Calculated properties

| formula | symmetry | system | method | remark | result | expt. |
|---|---|---|---|---|---|---|
| ordered CdSe0.75S0.25 | P-43m | - | DFT-PBEsol | - | Hill-averaged shear modulus GH 15.60 GPa; modulus of elasticity (Hill average) 42.73 GPa; E_mix (ref. CdSe and CdS, both F-43m) 4.210 meV per atom; VRH Poisson's ratio 0.369; longitudinal wave speed cL in a polycrystal 3.715 km s⁻¹; S-wave velocity of the polycrystalline material 1.691 km s⁻¹ | - |
| CdSnSi2O7 | C2 | - | DFT-r2SCAN | - | effective mass of electrons 0.37 m_e | - |
| ordered AlP0.5As0.5 | P-3m1 | - | DFT (LDA) | - | electronic density of states near the Fermi level (within about 0.4 eV) 0.204 states/eV per atom | - |
| hieratite (K2SiF6) | - | (1 1 0) face, 8.6 Å slab | DFT-r2SCAN | - | E_vac − E_CBM 0.88 eV | - |
| NbO | Pm-3m | neutral hydrogen at an interstitial site, in the oxygen-rich limit, using a cell of 24 atoms | SevenNet-0 (machine-learned potential) | - | defect formation enthalpy ΔHf 0.54 eV | - |
| RuNiSi | Pm | neutral nickel vacancy (site 3 of 4), 24-atom supercell | DFT-r2SCAN | - | electronic density of states near the Fermi level (within about 0.4 eV) 0.647 states/eV per atom | - |
| C14 ZrAl2 | P63/mmc | cadmium at the aluminum position (site 1 of 2), 1 out of 24 | DFT-PBEsol | - | energy of substitution 0.71 eV | - |
| PbBi | P4/mmm | (1 1 0) face, 12.5 Å slab | DFT-PBE | - | ⟨dNN⟩ 3.426 Å; slab thickness between the outermost nuclei 9.898 Å; minimum nearest-neighbour distance 3.327 Å | - |
| stannite Cu2CdGeSe4 | I-42m | neutral Ge vacancy, 32-atom cell | r2SCAN+D3(BJ) | - | largest single-site spin moment (m_max) 0.003 μ_B | - |
| Cd2ZnTe3 | I-4m2 | (100) surface, 9.1 Å film | PBE+D3(BJ) | - | E_vac − E_CBM 3.63 eV | - |
| ordered Sb2Se1.5Te1.5 | C2/m | freestanding sheet, 1 monolayer | PBE+D3(BJ) | - | ⟨dNN⟩ 2.888 Å; vertical height h between the lowest and highest atoms 7.259 Å; cell parameter a 4.125 Å; length of lattice vector b 7.138 Å | - |
| HfO2 | P42/nmc | (1 0 0) face, 14.1 Å slab | DFT-PBE | - | E_vac − E_CBM 1.87 eV | HfO2 (phase not stated): electron affinity 2.7 eV |
| TiSnPtSe6 | Cm | freestanding sheet, 1 monolayer | PBE+D3(BJ) | - | ⟨dNN⟩ 2.548 Å; vertical height h between the lowest and highest atoms 3.268 Å; cell parameter a 3.698 Å; length of lattice vector b 18.49 Å | - |
| ZrSiC2 | R3m | (11-20) face, 9.9 Å slab | DFT-PBEsol | - | surface energy per unit area 1.36 J/m2 | - |
| LiAgTa2O6 | R32 | - | DFT-PBEsol | doubtful | hole effective mass (harmonic mean over directions) 1.856 m_e | - |
| RbOs2O6 | I41/amd | bismuth at the osmium position, 1 out of 8 | DFT-PBEsol | doubtful: the average over energy may be far from the value at the Fermi level itself, and can even change the other way | electronic density of states near the Fermi level (within about 0.4 eV) 0.601 states/eV per atom | - |
| Ag6InSn | P4/mmm | - | r2SCAN+D3(BJ) | - | electronic density of states near the Fermi level (within about 0.4 eV) 0.310 states/eV per atom | - |
| TaRhS4 | - | freestanding sheet | r2SCAN+rVV10 | - | computed electronic band gap 0.68 eV | - |
| CoTe2 | Pnnm | (010) surface, 18.6 Å film | DFT-r2SCAN | - | electronic density of states near the Fermi level (within about 0.2 eV) 0.556 states/eV per atom | - |
| ordered Sn0.5Ge0.5S0.5Te0.5 | R3m | neutral germanium antisite on the tin site, 28-atom supercell | DFT (LDA) | - | computed widest DOS gap near the Fermi level EF 0.436 eV; computed E_gap (HOMO-LUMO) 0.436 eV | - |
| Li2AgP | P63/mmc | (0001) surface, 3.8 Å film | PET-OMAD-S (machine-learned potential) | - | surface energy per unit area 0.49 J/m2 | - |
| Ir2Co3 | Immm | - | DFT-PBE | - | electronic density of states near the Fermi level (within about 0.2 eV) 1.299 states/eV per atom; near-EF spin polarization -28.33 %; largest single-site spin moment (m_max) 1.657 μ_B | - |
| ordered In0.5Ga0.5AlO3 | R3 | neutral aluminum vacancy (site 2 of 2), 40-atom cell, μi = μi(pure element) | DFT-PBEsol | - | defect formation enthalpy ΔHf 12.51 eV | - |
| TaMo | Pm-3m | - | AM05 | doubtful | electronic density of states near the Fermi level (within about 0.4 eV) 0.659 states/eV per atom | - |
| ordered InSbSe1.5Te1.5 | Cm | freestanding sheet, 2 monolayers | DFT (LDA) | doubtful | electronic density of states near the Fermi level (within about 0.2 eV) 0.063 states/eV per atom | - |
| NbNiAl2 | I-4m2 | (1 0 0) face, 9.4 Å slab | DFT-PBE | - | workfunction 4.15 eV | - |
| Li2PdO2 | Immm | - | SevenNet-l3i5 (machine-learned potential) | - | mean atomic volume 10.8 A^3/atom | volume 10.41 Å³/atom (diffraction) |
| NaS | P31m | neutral hydrogen at an interstitial site, 36-atom supercell | DFT-PBEsol | doubtful | net magnetic moment of the simulation cell (spin only) 0.076 μ_B; largest single-site spin moment (m_max) 0.016 μ_B | - |
| delafossite PdCoO2 | - | phosphorus at the oxygen position, 1 out of 14 | DFT-PBE | - | electronic density of states near the Fermi level (within about 0.4 eV) 0.518 states/eV per atom | - |
| Ge2BiSbS5 | Cm | - | DFT-PBEsol | - | effective mass of electrons 0.15 m_e | - |
| ordered CdTe0.25Se0.75 | P-43m | - | DFT-PBE | - | Hill-averaged shear modulus GH 14.78 GPa; modulus of elasticity (Hill average) 39.75 GPa; E_mix (ref. CdTe and CdSe, both F-43m) 10.40 meV per atom; VRH Poisson's ratio 0.345; longitudinal wave speed cL in a polycrystal 3.388 km s⁻¹; S-wave velocity of the polycrystalline material 1.648 km s⁻¹ | - |
| ordered Ga0.5Al3.5N3P | P1 | - | HSEsol | - | computed widest DOS gap near the Fermi level EF 1.197 eV; computed E_gap (HOMO-LUMO) 1.197 eV | - |